DFT results

[GLLB-SC] tungsten disulfide (P63/mmc): hole mass (harmonic mean over directions) = 0.660 m_e; vs experiment: WS2 (single-layer 2H, P63/mmc): hole mass 0.45 m_e (monolayer, doped, 85 K, ARPES)
[RPBE] BaO6SnSrTi (Pmm2) (remark: doubtful): hole mass (harmonic mean over directions) = 1.169 m_e
[r2SCAN] SSeW (P-3m1), two-dimensional (2D) nanosheet, 3 ML: hole mass (harmonic mean over directions) = 0.653 m_e
[PBEsol] CdMg4O6Zn (Pm) (remark: doubtful): hole mass (harmonic mean over directions) = 1.607 m_e
[PBEsol] Ba2ScSe5Y (Cmc21): hole mass (harmonic mean over directions) = 0.457 m_e
[PBEsol] Cd3HgZnTe5 (P1): hole mass (harmonic mean over directions) = 0.095 m_e, energy of mixing from Cd4ZnTe5 and Hg4ZnTe5 in the Cm structure = 2.040 meV/atom
[PBE] ordered LuAl0.5Ga0.5O3 (Cm) (remark: doubtful): hole mass (harmonic mean over directions) = 1.290 m_e
[vdW-DF] fluorite CdF2 (Fm-3m): hole mass (harmonic mean over directions) = 2.801 m_e
[PBE] Ge2SSe (P21/m): hole mass (harmonic mean over directions) = 0.474 m_e
[PBE+D3+U] ordered Mg0.5Zn0.5La2O4 (Cmmm) (remark: doubtful): hole mass (harmonic mean over directions) = 1.921 m_e
[r2SCAN+D3(BJ)] ordered GaTe0.5Se0.25S0.25 (Cm): hole mass (harmonic mean over directions) = 0.353 m_e
[PBE] ordered MgSn0.5Si0.5N2 (I-4): hole mass (harmonic mean over directions) = 1.087 m_e, shear modulus (Hill average) = 77.57 GPa, Young's modulus (Hill average) = 197.4 GPa, elastic constant C11 = 218.5 GPa, elastic constant C12 = 95.92 GPa
[rev-vdW-DF2] GeBi2Se4 (R3m): hole mass (harmonic mean over directions) = 0.381 m_e
[PBE] BaSrLiReO6 (F-43m) (remark: doubtful): hole mass (harmonic mean over directions) = 1.851 m_e
[PBE] ordered Cd0.75Zn0.25Se0.5Te0.5 (Cm): hole mass (harmonic mean over directions) = 0.129 m_e, shear modulus (Hill average) = 15.73 GPa, Young's modulus (Hill average) = 41.87 GPa, Poisson's ratio (Hill average) = 0.331, longitudinal speed of sound in a polycrystal = 3.385 km/s
[MS2] AuBr (P42/ncm), sheet, 3 layers: hole mass (harmonic mean over directions) = 0.380 m_e
[PBE] Mg2HgZnTe4 (R3m): hole mass (harmonic mean over directions) = 0.177 m_e, shear modulus (Hill average) = 14.07 GPa, Young's modulus (Hill average) = 37.32 GPa, elastic constant C11 = 57.39 GPa, elastic constant C12 = 25.54 GPa
[LDA] ordered MoSe1.5Te0.5 (Cm): hole mass (harmonic mean over directions) = 0.993 m_e
[rVV10] cadmium chloride (R-3m), two-dimensional (2D) nanosheet, 2 ML (remark: doubtful): hole mass (harmonic mean over directions) = 1.142 m_e
[PW91] ordered BeCd2Zn0.5Hg0.5Se4 (Cm): hole mass (harmonic mean over directions) = 0.218 m_e
[PBEsol] ordered Sc0.5In0.5N (P3m1) (remark: doubtful): hole mass (harmonic mean over directions) = 0.575 m_e
[PBEsol] zinc metasilicate (C2/m) (remark: doubtful): hole mass (harmonic mean over directions) = 1.174 m_e
[r2SCAN] ordered ScZnIn0.5Ga0.5O4 (Cm): hole mass (harmonic mean over directions) = 1.969 m_e, energy of mixing from ScZnInO4 and ScZnGaO4 in the R3m structure = -4.818 meV/atom
[PBE] C2O6Ti (C222): hole mass (harmonic mean over directions) = 2.150 m_e, highest zone-centre vibration of the computed cell = 1196 cm⁻¹